First-principles data

HfN3Nb2 (space group P2/m), at p = 10 GPa by PBE → volume 10.7 Å3/atom
NiPdSi2 (space group Pmc2_1), -0.8% axial strain in the [100] direction by PBEsol (remark: doubtful) → energy relative to the unstrained structure 0.311 meV/atom
AgLiCl2 (space group R-3m), +0.5% uniaxial strain along [0001] by PBEsol (remark: without LO-TO splitting) → highest optical phonon frequency at Γ 280 cm-1
Ba2Mn2As2O (space group P63/mmc) by PET-OMat-S (machine-learned potential) (remark: not the ground state; without LO-TO splitting) → highest optical phonon frequency at Γ 433 cm-1
CrTaO4 (chromium tantalate) (space group Pmn2_1), non-spin-polarized by PBEsol → energy referenced to the state obtained from a ferromagnetic (FM) initial guess 798.2 meV per Cr atom
N2P2Ti3 (space group P2_1/m) by PBE → theoretical energy band gap 0.00 eV
AuS2Sb (space group C2/m), at p = 1 GPa by PBE+D3(BJ) (remark: doubtful) → ⟨v_F⟩ 8.057 10⁵ m/s
ordered Mg0.375Zn0.625O (space group Cm) by PBEsol → d_min(O–first shell) 1.962 Å, maximum distance from O to its first-shell neighbors 1.996 Å
ordered Mg0.75Hg0.25O (space group Cmmm), -2.25% (100) biaxial strain by PBE → lattice parameter a 6.489 Å, cell length b 8.702 Å, c-axis lattice parameter 3.067 Å, density 6.471 g/cm³, nearest-neighbor distance averaged over all atoms 2.127 Å, d_min(O–first shell) 2.070 Å
Cd2MgTe5Zn2 (space group R3m) by optB88-vdW → average electron effective mass 0.07 m₀
delta′-niobium mononitride (space group P6_3/mmc) by PET-OMAD-S (machine-learned potential) → G_Hill 191.7 GPa, polycrystalline Young's modulus (Hill) 475.1 GPa, C11 500.1 GPa, C12 187.1 GPa, C13 162.2 GPa, C33 736.2 GPa; vs experiment: NbN (hexagonal epsilon-NbN, P63/mmc): shear modulus 200.5 GPa (ceramic, 300 K, ultrasonic interferometry); NbN (ε, hexagonal, P63/mmc): Young's modulus 480 GPa
BiO3Ru (space group P4mm), at p = 5 GPa by rev-vdW-DF2 → electronic density of states near the Fermi level (within about 0.2 eV) 0.520 states/eV per atom